Calculations on the barium copper nickel oxide Ba$_{2}$CuNiO$_{4}$ (C2/m, no. 12) ((001) in-plane biaxial strain of -2%) with LDA+U yield a magnetic moment per atom of 0.12 μB per atom.
Calculations on AlFeB$_{2}$O$_{6}$ (R$\bar{3}$, no. 148) with PBEsol+U (remark: not the ground state) yield a magnetic moment per atom of 0.50 μB per atom.
With LDA, we obtain for ThCr2Si2-type LaCo$_{2}$P$_{2}$ (pressurized to 6 GPa) a magnetic moment per atom of 0.18 μB per atom. As measured, LaCo2P2 (I4/mmm) has a net moment of 0.184 μB/atom (at 2 K, from Arrott plots of the magnetisation, on a single crystal).
Calculations on MnAg2SnTe4 (I-42m) with r2SCAN+rVV10 yield a magnetic moment per atom of 0.62 μB per atom.